First-principles data

Na8CaPdSc4O12 in P-1 was studied in r²SCAN+rVV10, where its volume equals 12.4 Å³/atom.
Within r2SCAN meta-GGA, NbGe2 in I4/mmm is found to have a volume of 16.3 Å³/atom.
Within DFT (PBEsol), RhCuSi in Pnma is found to have a volume of 13.1 Å³/atom.
Pd3SnO8 in P2_1/m was studied in r2SCAN meta-GGA, where its volume equals 12.2 Å³/atom.
D03 TaW3 was studied in r2SCAN meta-GGA, where its volume equals 16.3 Å³/atom.
Within r2SCAN meta-GGA, MnCuSn4 in P4/mcc is found to have a volume of 20.7 Å³/atom.
PbLaBi3Nb2O11Te in C2/m was studied in r2SCAN meta-GGA, where its volume equals 16.0 Å³/atom.
Within r²SCAN+rVV10, MoRuGe in F-43m is found to have a volume of 16.6 Å³/atom.
HfTa23C12 in P3m1 was studied in r2SCAN meta-GGA, where its volume equals 13.9 Å³/atom.
Within r2SCAN meta-GGA, Cd3Ga2As2Se2S in Pmn2_1 is found to have a volume of 25.5 Å³/atom.
K2Co2(SO4)3 in P2_1 was studied in r²SCAN+U, where its volume equals 12.9 Å³/atom.
NaLiBeF4 in I-4 was studied in r2SCAN meta-GGA, where its volume equals 11.0 Å³/atom.
Within r2SCAN meta-GGA, SrAu2O4 in I4_1/a is found to have a volume of 14.1 Å³/atom. In the lab, it shows a volume of 13.88 Å³/atom (diffraction).
Sc4Os7Ge6 in Im-3m was studied in r2SCAN meta-GGA, where its volume equals 15.8 Å³/atom.
MgBeO2 in P3m1 was studied in r²SCAN+U, where its volume equals 8.5 Å³/atom.
Within r²SCAN+rVV10, Ca2(O2)Cl2 in C2/m is found to have a volume of 19.6 Å³/atom.
Within r2SCAN meta-GGA, Mg2CdV2O8 in P21/c is found to have a volume of 14.4 Å³/atom.
Within r2SCAN meta-GGA, Ge3O3N2 in Cmc2_1 is found to have a volume of 13.8 Å³/atom.
R-13 in R3m was studied in r²SCAN+rVV10, where its volume equals 15.8 Å³/atom.
CaC5 in Cmmm was studied in r2SCAN meta-GGA, where its volume equals 10.4 Å³/atom.
Within HSE06 hybrid DFT, Mg2ZnV2O8 in P2_1 is found to have a volume of 13.5 Å³/atom.
SrAg2SiTe4 in I-42m was studied in r²SCAN+rVV10, where its volume equals 30.2 Å³/atom.
Sn2Ge3PI in Fdd2 was studied in r2SCAN meta-GGA, where its volume equals 26.7 Å³/atom.
lithium metathiogermanate in P6_1 was studied in r2SCAN meta-GGA, where its volume equals 20.3 Å³/atom.
CaGeP2S6 in P1 was studied in r2SCAN meta-GGA, where its volume equals 24.7 Å³/atom.
Sc2O2Se in I4/mmm was studied in HSEsol, where its volume equals 14.3 Å³/atom.
NaSrVSiO6 in F-43m was studied in r2SCAN meta-GGA, where its volume equals 9.9 Å³/atom.
Within r²SCAN+rVV10, GaAl2Si2As3 in R3m is found to have a volume of 22.0 Å³/atom.
Within HSE06+D3, GeSbTe3 in C2/m is found to have a volume of 30.9 Å³/atom.
Within r2SCAN meta-GGA, CoRhGa6 in Cmmm is found to have a volume of 16.3 Å³/atom.
Li3Zn2Sn4 in P6_3/mmc was studied in r2SCAN meta-GGA, where its volume equals 22.7 Å³/atom. Measurements on Li3Zn2Sn4 (P63/mmc) find a volume of 21.82 Å³/atom (293 K, diffraction).
ordered Hf0.3Ti0.7O2 in P2/c was studied in HSE06 hybrid DFT, where its volume equals 10.6 Å³/atom.